Within r2SCAN meta-GGA, fluorite zirconium oxide is found to have a calculated minimum direct energy gap of 4.289 eV. Experiment gives ZrO2 (monoclinic, P21/c) a smallest direct gap of 5.3 eV (electron energy loss spectroscopy).
W2ReO9 in P4/mmm was studied in revPBE, where its electronic density of states near the Fermi level (within about 0.4 eV) equals 0.141 states/eV per atom.
tetragonal BaSc2SnO6 in P4/mmm was studied in DFT (PBE), where its electronic density of states near the Fermi level (within about 0.2 eV) equals 0.681 states/eV per atom.
TiMoSi2 in Pmc21 (+2.25% biaxial strain in the (100) plane) was studied in RPBE, where its electronic density of states near the Fermi level (within about 0.2 eV) equals 0.819 states/eV per atom.
WMoS3Se in P3m1 (+2% biaxial strain in the (0001) plane, other dimensions held) was studied in GFN1-xTB (tight binding), where its calculated minimum direct energy gap equals 1.359 eV.
Within DFT (PBE), SnGeO4 in P21/c is found to have a directional harmonic mean hole mass ⟨1/m_h*⟩⁻¹ of 1.519 m_0.
cubic BaSnO3 in Pm-3m (started as Pm-3m) was studied in MACE-MPA-0+D3(BJ) (machine-learned potential), where its Voigt–Reuss–Hill shear modulus equals 87.54 GPa, its aggregate Young's modulus Y (VRH) equals 217.4 GPa, its elastic tensor component C11 equals 264.3 GPa, its elastic tensor component C12 equals 78.53 GPa, its elastic tensor component C44 equals 84.14 GPa and its polycrystalline Poisson's ratio ν (Hill average) equals 0.242. Experiment gives it a shear modulus of 99.9 GPa (ceramic, 298 K, 95% dense), a Young's modulus of 244 GPa (cubic, ceramic) and a Poisson's ratio of 0.221 (polycrystal, 95% dense, ultrasonic pulse-echo).
Within r2SCAN meta-GGA, monoclinic Co2NiSi6 in C2/m (C2/m atomic arrangement) (remark: doubtful: it includes the strain energy of another functional's geometry) is found to have a total energy with respect to the Immm-ordered phase of 1.252 meV/atom.
Within DFT (PBEsol), trigonal ordered CdSe0.5Te0.5 in P3m1 is found to have a calculated minimum direct energy gap of 0.176 eV.
Within r2SCAN meta-GGA, orthorhombic ZrWNi in Imma (spins antiparallel between neighbouring (001) planes) is found to have a magnetic moment of 0.00 μB per atom.
tetragonal AgLaNb2O7 in I-4m2 (external pressure of 10 GPa) was studied in DFT (PBEsol), where its average volume per atom equals 13.3 Å^3/atom. As measured, AgLaNb2O7 (I41/acd) at ambient pressure has a volume of 14.63 Å³/atom (diffraction).
Within DFT (PBE), rhombohedral ordered NaTa0.5Nb0.5O3 in R3 (+3% biaxial strain in (0001), no Poisson relaxation) (remark: without LO-TO splitting) is found to have a highest phonon wavenumber at q = 0 (without LO–TO splitting) of 871 cm⁻¹.